DFT results

Calculations on In3AsS3 [Cm] with HSE06 with spin-orbit coupling where it matters, at 300 K yield a density of states effective mass for electrons m_de with the HSE06 hybrid functional of 0.16 m0.
Calculations on Ni3SeO6 [R3] with r²SCAN+U yield an E_f of -1.04 eV per atom.
Calculations on AgV2O6 [P-1] with r²SCAN (remark: without scattering by spins) yield a κ_L along a at 300 K (BTE, r2SCAN) of 7.23 W/mK, a lattice thermal conductivity along the b axis at 300 K (BTE, r2SCAN) of 5.51 W/mK, a c-axis lattice thermal conductivity at 300 K from the Boltzmann transport equation with r2SCAN of 5.09 W/mK, a r2SCAN-BTE orientationally averaged lattice thermal conductivity at 300 K in the isotopically pure limit of 5.58 W/mK and a largest eigenvalue of κ_lat (r2SCAN, phonon BTE, T = 300 K) of 7.36 W/mK.
With r²SCAN+rVV10, we obtain for the (110) surface of MgCdZn2Te4 [I-4] a surface energy γ of 0.43 J/m^2.
Calculations on K2Er2B2TeO10 [P21/c] with r²SCAN yield a shear modulus of 54 GPa and a modulus of elasticity of 141 GPa.
Calculations on SrZnSi [P63/mmc] with r²SCAN yield a shear modulus of 44 GPa and a modulus of elasticity of 103 GPa.
With Boltzmann equation in r²SCAN, we obtain for chalcopyrite MgSiAs2 [I-42d] an off-diagonal share of the lattice thermal conductivity at 300 K from r2SCAN Boltzmann transport of 1.00 %, a ratio of maximum to minimum directional lattice thermal conductivity at 300 K from the Boltzmann transport equation with the r2SCAN functional of 1.01, a 300 K lattice thermal conductivity (LTC) in the lowest-κ direction from r2SCAN Boltzmann transport calculations of 21.06 W/mK, a r2SCAN BTE mode-averaged phonon linewidth normalized by frequency at 300 K of 0.50 % and an average κ_L at 300 K (BTE, r2SCAN) of 21.16 W/mK.
Calculations on Mn(BF4)F [C2/c] with HSE06 with independent particles, at long wavelengths yield a Δn(ω→0) (IPA on HSE06 bands) of 0.022 and an independent-particle refractive index n(λ → ∞) from the HSE06 band structure of 1.37.
Calculations on Ba4Ta25O40 [P2/m] with r²SCAN yield a shear modulus of 97 GPa and a modulus of elasticity of 249 GPa.
Calculations on Sr2Sn [Pnma] with HSE06+D3 yield a computed bandgap of 0.27 eV.
With r²SCAN, we obtain for the (0001) surface of HfGe2 [P6222] a workfunction of 3.92 eV.
Calculations on In2Te [P-3m1] with HSE yield a computed bandgap of 0.00 eV.
With HSE06, on the structure from r²SCANh, we obtain for AgCu2TaS4 [P-42m] an electronic contribution to the relative permittivity at the HSE06 level of 4.79.
With PBEsol, with HSE06's band energies, we obtain for MgZnS2 [Pna21] (carriers: electrons) a μ_n from full matrix elements, maximum over axes of 280 cm²/Vs, a μ(m*_DOS/m_0)^(3/2) for electrons of 33 cm²/Vs, an electron momentum relaxation time of 40 fs, a magnitude of the thermoelectric power α for electron doping of 10¹⁸ cm⁻³ within that model of 270 μV K⁻¹, a relative contribution of acoustic phonons to the resistivity for conduction electrons, to the nearest 5 per cent of 10 % and an electron density-of-states effective mass (HSE06) of 0.24 m0.
With r²SCAN+rVV10, we obtain for Ta4Nb4Ru [I4/mmm] a net spin moment of 0.00 μB/atom.
With r²SCAN, we obtain for NaSr3 [Pm-3m] (remark: the magnetic order is undecided) a maximum on-site magnetic moment of 0.04 μB, a magnetization of 0.02 T, an absolute value of the spin polarization at E_F of 17 % and a FM stabilisation energy against the most favourable competing order of 0.0 meV per magnetic atom.
With GGA-PBEsol, we obtain for InGa2AlO6 [C2/c] a shear modulus of 73 GPa and a modulus of elasticity of 192 GPa.
Calculations on CaLaMnNbO6 [P21] with r²SCAN yield a shear modulus of 64 GPa and a modulus of elasticity of 168 GPa.
Calculations on murdochite-type Mg6MnO8 with HSE yield a computed minimum direct band gap of 4.67 eV.
With HSE06+D3, we obtain for In2HfF6 [P-3m1] an E_f of -2.91 eV per atom.
Calculations on the (001) surface of NdCd12 [I4/mmm] with r²SCAN yield a workfunction of 3.97 eV.
Calculations on ScCo2B2 [I4/mmm] with r²SCAN yield a crystal density of 6.07 g/cc, an E_compound − E_competing phases of -12 meV atom⁻¹, a cohesive energy of 5.73 eV per atom and a DOS at the Fermi level of 0.36 per eV per atom.
With r²SCAN0, we obtain for Ba4ZrO6 [R-3c] a low-frequency dielectric constant of 23.5.
With HSE, we obtain for Sr2Sc2O5 [Ima2] a computed bandgap of 4.75 eV.
Calculations on the (221) AuCu3-type ScGa3 surface with r²SCAN yield a surface energy γ of 1.04 J/m^2.
With r²SCAN, we obtain for La2ZrO5 [C2/c] (ISPIN = 1) a crystal density of 6.08 g/cc and a cohesive energy of 7.18 eV per atom.
Calculations on alpha-Sr2VO4 [I4/mmm] with r²SCAN, with independent particles yield a k (film, λ = 193 nm) of 0.64 and a n (film, λ = 193 nm) of 2.18.
As measured, AgBiTe2 (P-3m1) has a volume of 29.89 Å³/atom (diffraction). With rev-vdW-DF2, we obtain for AgBiTe2 [R-3m] an atomic volume of 29.3 A^3/atom.
Calculations on MgGa2SiN4 [I-42m] with r²SCAN, of the electrons alone, at long wavelengths yield a birefringence Δn of 0.016 and an optical index n of 2.184.
With r²SCAN, we obtain for Ga2AlN3 [Imm2] an atomic volume of 11.1 A^3/atom.
With r²SCAN, we obtain for the (211) EuRuB4 surface [Pbam] a surface energy γ of 2.10 J/m^2.
Calculations on Li2CdSnS4 [I-4] with r²SCAN yield an E_f of -1.01 eV per atom.